Calculated properties

According to HSE06@PBE, Al8 As3 P2 Sb3 (P3m1) (ε_[0001] = +2.4%, uniaxial) has a theoretical direct band gap of 0.910 eV. At the GW (G0W0@LDA) level, zinc telluride (ZnTe) (P6_422) shows a theoretical direct band gap of 0.951 eV. Measurements on ZnTe (cubic, F-43m) find a band gap of 2.25 eV (300 K). At the HSEsol level, O6 Sn1 Sr2 Zr1 (P4/mmm) (external pressure of 12 GPa) shows a theoretical direct band gap of 6.250 eV. According to HSE06, Ga2 Se1 Te1 (R3m) has a theoretical direct band gap of 0.977 eV. Experiment gives GaTe0.5Se0.5 (alloy, monoclinic, C2/m) a band gap of 1.8 eV (nanostructure, photoluminescence). According to PBEsol, β-GaAlO3 (C2/m) has a theoretical direct band gap of 3.223 eV. In the lab, GaAlO3 (alloy, R-3c) shows a band gap of 6.45 eV (film, XPS energy-loss onset). According to r2SCAN, Pb2 S1 Se1 (P4/nmm) (ε = -2.4% along [001], all other strain components zero) has a theoretical direct band gap of 0.556 eV. Experiment gives unstrained PbS0.5Se0.5 (alloy, Fm-3m) a band gap of 0.33 eV (300 K). At the HSE06 level, AgCuO (Cmme) (+2% uniaxial strain along [001]) (remark: doubtful: the step to a band edge, which was taken from another method's bands, may not hold here) shows a theoretical direct band gap of 1.582 eV. At the HSE06@PBE level, TaNbO5 (Pm) shows a theoretical direct band gap of 4.225 eV. According to PBE0, SrAl2HfO6 (R32) (at 12 GPa) has a theoretical direct band gap of 6.277 eV. According to GFN1-xTB (tight binding), 8H-silicon carbide (+1.6% biaxial (10-10) strain at constant perpendicular cell length) has a theoretical direct band gap of 2.839 eV. When unstrained SiC (cubic, F-43m) is measured, the smallest direct gap is 6.0 eV (300 K). According to HSE06@PBE, zirconium silicate (ZrSiO4) (P2) has a theoretical direct band gap of 6.672 eV. At the HSE06@PBE level, I6 Pb2 Sn1 (P-3m1) (+3% biaxial (0001) strain at constant perpendicular cell length) shows a theoretical direct band gap of 2.617 eV. According to LDA, KBaZrNbO6 (F-43m) (+1.6% biaxial strain in the (001) plane, other dimensions held) has a theoretical direct band gap of 2.131 eV. According to HSE06@PBE, Zn4GeSiO8 (I-4) has a theoretical direct band gap of 4.359 eV. According to HSE06@PBE, tetragonal rutile tin dioxide has a theoretical direct band gap of 2.338 eV. Experiment gives it a band gap of 3.6 eV (n-type). According to HSE03, Cd2 S5 Zn3 (R3m) has a theoretical direct band gap of 2.389 eV.